Computed values

When tetragonal SrLu2S2H4 [I4/mmm, No. 139] (+1% strain along [100], no Poisson relaxation) is calculated with PBEsol (remark: without LO-TO splitting), the highest phonon wavenumber at q = 0 (without LO–TO splitting) is 1090 cm-1. We ran LDA on 3R-NbSe2 [R3m] (-0.5% biaxial strain in the (0001) plane) and found that its near-Fermi-level density of states (DOS, window half-width ≈ 0.2 eV) is 0.864 states/eV per atom, its mean magnitude of the group velocity on the Fermi surface is 2.680 10⁵ m/s, its energy difference ΔE with respect to the unstrained lattice is 0.686 meV per atom and its mean in-plane stress (negative in compression) is -0.987 GPa. We ran r²SCAN on tetragonal CdCuTeF [P4/nmm, No. 129] and found that its mean atomic volume is 18.2 Å³ per atom. When rhombohedral LiIrSe2 [R-3m, No. 166] is calculated with r²SCAN, the calculated band gap is 1.08 eV. We ran PET-MAD-S 1.6 (machine-learned potential) on tetragonal Ca4AsSe2Cl [I4/mmm, No. 139] and found that its formation energy per atom is -2.13 eV per atom. When monoclinic P2Se [P21/m, No. 11] ((001) plane strained biaxially by +0.75%) is calculated with HSE06+D3(BJ), the calculated smallest valence-to-conduction band gap at the same k-point is 0.882 eV, the energy difference ΔE with respect to the unstrained lattice is 0.979 meV per atom and the mean in-plane stress (negative in compression) is 1.166 GPa. When tetragonal Li3SbSe4 [I-42m, No. 121] is calculated with HSE06, the formation energy per atom is -0.87 eV per atom. We ran SOGGA on tetragonal Mg2CuAlSe4 [I-42m, No. 121] ((100) plane strained biaxially by +3%) (remark: without LO-TO splitting) and found that its highest phonon wavenumber at q = 0 (without LO–TO splitting) is 344 cm-1. When orthorhombic ordered Ga0.25Al0.75P0.75Sb0.25 [Pmm2, No. 25] is calculated with GFN1-xTB (tight binding), the incompressibility is 72 GPa. We ran r²SCAN on trigonal SrAg2S2 [P-3m1, No. 164] and found that its directionally averaged hole effective mass (harmonic mean) is 0.440 m_0. We ran HSE06 on Zr2Si2SeS [P4mm] and found that its calculated band gap is 0.00 eV. When Mg2Rh6C [Fm-3m] is calculated with SCAN+rVV10, the formation energy per atom is -0.31 eV per atom. We ran AM05+SOC on trigonal RaCd2Sb2 [P-3m1, No. 164] and found that its near-Fermi-level density of states (DOS, window half-width ≈ 0.2 eV) is 0.043 states/eV per atom. When Co2FeSi [Fm-3m] (-1.2% uniaxial strain along [001]) is calculated with PBEsol, the magnetic moment per atom is 1.31 μB/atom. In the lab, unstrained Co2FeSi (L2_1 Heusler, Fm-3m) shows a saturation moment per atom of 1.492 μB (5 K, SQUID magnetometry). When orthorhombic NbPd3 [Fmmm, No. 69] is calculated with r2SCAN+SOC, the near-Fermi-level density of states (DOS, window half-width ≈ 0.4 eV) is 0.475 states/eV per atom. We ran vdW-DF-cx on Ga3NPAs [P3m1] (at 5 GPa) and found that its near-Fermi-level density of states (DOS, window half-width ≈ 0.2 eV) is 0.082 states/eV per atom. We ran LAK on Nb4W3Mo2 [P-3m1] and found that its near-Fermi-level density of states (DOS, window half-width ≈ 0.2 eV) is 0.526 states/eV per atom. When orthorhombic Al3BP3As [Pmm2, No. 25] is calculated with HSE06, the formation energy per atom is -0.44 eV per atom. We ran PBEsol on orthorhombic NbTa2W3 [Amm2, No. 38] and found that its longitudinal wave velocity of the polycrystalline aggregate is 4.664 km s⁻¹, its polycrystalline shear wave velocity is 2.227 km s⁻¹ and its θ_D from the mean sound velocity is 292.9 K. When monoclinic HfPtS3Se [Cm, No. 8] is calculated with HSE06, the calculated band gap is 1.09 eV. When tetragonal CO2 [P42/mnm, No. 136] (pressure: 2 GPa) is calculated with PBEsol+D3, the minimum optical phonon frequency ω_min at the Γ point (imaginary modes negative) is 125.8 cm-1. When rhombohedral ordered Mg0.4Hg0.2Zn0.4Te [R3m, No. 160] is calculated with MVS, the conduction-band effective mass is 0.18 m_0. We ran optB86b-vdW on Nb3RuCN2 [Immm] and found that its near-Fermi-level density of states (DOS, window half-width ≈ 0.2 eV) is 0.602 states/eV per atom. We ran rev-vdW-DF2 on orthorhombic Sc2TiCu3 [Cmmm, No. 65] (at the lattice parameters of Sc2TiPd3) and found that its near-Fermi-level density of states (DOS, window half-width ≈ 0.2 eV) is 1.133 states/eV per atom, its spin polarisation of the electronic states near the Fermi level is 27.04 % and its maximum atom-resolved spin moment is 0.550 μB. We ran PET-OMAD-S (machine-learned potential) on tetragonal Ca2AgAl7 [P4mm, No. 99] and found that its incompressibility is 60 GPa. We ran PBEsol on cubic MgPd2Cu [Fm-3m, No. 225] and found that its minimum optical phonon frequency ω_min at the Γ point (imaginary modes negative) is 146.1 cm-1. When tetragonal Ni2CuGa [P4/mmm, No. 123] (shear strain of +2.25% between the [110] and [001] directions) is calculated with r²SCAN (remark: doubtful), the mean magnitude of the group velocity on the Fermi surface is 3.966 10⁵ m/s. When orthorhombic ordered Ba0.5Ca0.5AgSn [Imm2, No. 44] ((100) plane strained biaxially by -2.25%) is calculated with LDA, the near-Fermi-level density of states (DOS, window half-width ≈ 0.2 eV) is 0.350 states/eV per atom. When Hg2Cd2Se3Te [P-4m2] is calculated with PBEsol, the formation energy per atom is -0.36 eV per atom. We ran PBEsol on BaTiAs2O8 [P-3] (remark: doubtful) and found that its conduction-band effective mass is 2.13 m_0. When stannite Cu2CdSnS4 [I-42m, No. 121] (pressure: 3 GPa) is calculated with PET-MAD-S 1.6 (machine-learned potential) (remark: without LO-TO splitting), the highest phonon wavenumber at q = 0 (without LO–TO splitting) is 351 cm-1. When rhombohedral ordered In0.8Al0.2As0.6Sb0.4 [R3m, No. 160] ((0001) plane strained biaxially by -0.75%) is calculated with AM05, the near-Fermi-level density of states (DOS, window half-width ≈ 0.2 eV) is 0.038 states/eV per atom.